LDA predicts that VCl2 [C2/m] has a volume per atom of 18 Å3/atom. PBEsol predicts that Ru3Nb [Pmm2, orthorhombic] has a volume per atom of 14 Å3/atom. MACE-MPA-0 (machine-learned potential) predicts that Al2AgCuO4 [I-4, tetragonal] has a volume per atom of 12 Å3/atom. PBEsol predicts that Ga2PSb [R3m, rhombohedral] (-1.2% equibiaxial strain in (0001)) has a volume per atom of 24 Å3/atom. PBEsol gives Fe2MnTi3 [P4/mmm, tetragonal] a volume per atom of 13 Å3/atom. SevenNet-0 (machine-learned potential) gives MnMoWNb [Imm2, orthorhombic] a volume per atom of 15 Å3/atom. HISS predicts that BiAl2AsTe4 [P2/m, monoclinic] has a volume per atom of 27 Å3/atom. PET-MAD-S 1.6 (machine-learned potential) gives AlSrF6 [Fm-3m, cubic] a volume per atom of 19 Å3/atom. r2SCAN gives Zr2GaC [C2/m] a volume per atom of 17 Å3/atom. Experiment gives Rb2O (Fm-3m) a volume of 25.52 Å³/atom (diffraction). PET-OMAD-S (machine-learned potential) gives antifluorite rubidium oxide a volume per atom of 25 Å3/atom. r2SCAN gives Zn5Cd2BeTe8 [R3m, rhombohedral] a volume per atom of 29 Å3/atom. PBEsol predicts that PdNi8 [I4/mmm] has a volume per atom of 11 Å3/atom.